wurtzite CdTe (space group P63mc), started as wurtzite by bond-order (force field) => bulk modulus 37 GPa; vs observed: CdTe (zincblende, F-43m): bulk modulus 42 GPa
Al3InO6 (space group R-3), same cell size and shape as GaAl3O6 by DFT-r2SCAN => bulk modulus 269 GPa
galena (PbS) (space group Fm-3m) by DFT (LDA) => bulk modulus 65 GPa; vs observed: bulk modulus 58.6 GPa (295 K, Voigt-Reuss-Hill average of measured elastic constants)
BIn3P4 (space group P-43m) by PET-OMat-S (machine-learned potential) => bulk modulus 74 GPa
CHfMoN (space group R3m) by MACE-MPA-0 (machine-learned potential) => bulk modulus 242 GPa
STeZn2 (space group R3m) by DFT-PBEsol => bulk modulus 60 GPa
HfS4Zr (space group I-4m2) by DFT-PBE => bulk modulus 54 GPa
beta-LiPb (space group Pm-3m) by r²SCAN+D3(BJ) => bulk modulus 39 GPa
Al3B2GaN6 (space group P3m1) by PET-MAD-S 1.6 (machine-learned potential) => bulk modulus 234 GPa
MnO7Sb2Zn (space group C2) by SevenNet-0 (machine-learned potential) (remark: doubtful: the cell is unstable against strain in DFT) => bulk modulus 68 GPa
Be2Cr (space group Fd-3m), under an applied pressure of 9 GPa by SevenNet-l3i5 (machine-learned potential) => bulk modulus 265 GPa
fcc Ru by DFT-PBEsol => bulk modulus 338 GPa; vs observed: Ru (hcp, P63/mmc): bulk modulus 320.8 GPa
BiP2RbSe6 (space group P2_1) by PET-OMat-S (machine-learned potential) => bulk modulus 13 GPa
Si by PW91 => bulk modulus 89 GPa; vs observed: bulk modulus 98 GPa (isothermal)
HgS2Zn (space group P3m1) by DFT-PBEsol => bulk modulus 66 GPa
In2GaP3 (space group P3m1) by PET-OMAD-S (machine-learned potential) => bulk modulus 68 GPa